How well do first-principles methods describe antifluorite Rh2P?

### Density
| source | value | notes |
|---|---|---|
| lab | 9.13 g/cm³ | cubic |
| lab | 9.367 g/cm³ | x-ray |
| r²SCAN | 9.42 g/cm³ | calculated |
| r2SCAN+rVV10 | 9.49 g/cm³ | calculated |
| GGA-PBEsol | 9.54 g/cm³ | calculated |
| GGA-PBE | 9.23 g/cm³ | calculated |

### Volume
| source | value | notes |
|---|---|---|
| lab | 13.90 Å³/atom | diffraction |
| lab | 13.85 Å³/atom | diffraction |
| GGA-PBEsol | 13.73 Å³/atom | calculated |
| vdW-DF-cx | 14.01 Å³/atom | calculated |
| GGA-PBE | 14.2 Å³/atom | calculated |
| LDA | 13.6 Å³/atom | calculated |
| SevenNet-l3i5 (machine-learned potential) | 14.34 Å³/atom | calculated |
| r²SCAN | 13.92 Å³/atom | calculated |
| rSCAN | 14.1 Å³/atom | calculated |
| PET-OMAD-S (machine-learned potential) | 13.71 Å³/atom | calculated |
| MACE-MPA-0 (machine-learned potential) | 14.03 Å³/atom | calculated |
| r2SCAN+rVV10 | 13.81 Å³/atom | calculated |
| SevenNet-0 (machine-learned potential) | 14.4 Å³/atom | calculated |
| MS2 | 13.97 Å³/atom | calculated |

### Lattice constant a
| source | value | notes |
|---|---|---|
| lab | 5.51 Å | fluorite type |
| lab | 5.516 Å | - |
| GGA-PBE | 5.543 Å | calculated |
| GGA-PBEsol | 5.483 Å | calculated |
| r²SCAN | 5.509 Å | calculated |

### Band gap
| source | value | notes |
|---|---|---|
| lab | 0 eV | C1, a metal, no gap |
| GGA-PBEsol | 0.00 eV | calculated |
| rSCAN | 0.00 eV | calculated |
| r²SCAN | 0.00 eV | calculated |
| GGA-PBE | 0.00 eV | calculated |
| LDA (VWN) | 0.00 eV | calculated |
| vdW-DF-cx | 0.00 eV | calculated |
| PW91 | 0.00 eV | calculated |
| LDA | 0.00 eV | calculated |
| r2SCAN+rVV10 | 0.00 eV | calculated |
| MS2 | 0.00 eV | calculated |
| PBE+SOC | 0.00 eV | calculated |

### Superconducting temperature
| source | value | notes |
|---|---|---|
| lab | 1.3 K | C1 |
| anisotropic Eliashberg theory in r2SCAN | 0 K | calculated |
| r²SCAN | 0 K | calculated |
| anisotropic Eliashberg theory in PBEsol | 0 K | calculated |
| isotropic Eliashberg theory in PBEsol | 0 K | calculated |
| isotropic Eliashberg theory in r2SCAN | 0 K | calculated |